Comparing methods with experiment: volume

### C15H23NO5 (P1)
| source | value | notes |
|---|---|---|
| r2SCAN+rVV10 | 8.2 Å³/atom | calculated |
| measured | 8.69 Å³/atom | 120 K, diffraction |

### C12H4O2S5 (P-1)
| source | value | notes |
|---|---|---|
| r2SCAN+rVV10 | 12.73 Å³/atom | calculated |
| measured | 13.10 Å³/atom | 100 K, diffraction |

### C4H6N8O4 (Fdd2)
| source | value | notes |
|---|---|---|
| r2SCAN+rVV10 | 8.96 Å³/atom | calculated |
| measured | 9.44 Å³/atom | 295 K, diffraction |

### NaBaCr2F9 (P21/c)
| source | value | notes |
|---|---|---|
| r2SCAN+U | 13.13 Å³/atom | calculated |
| measured | 13.15 Å³/atom | diffraction |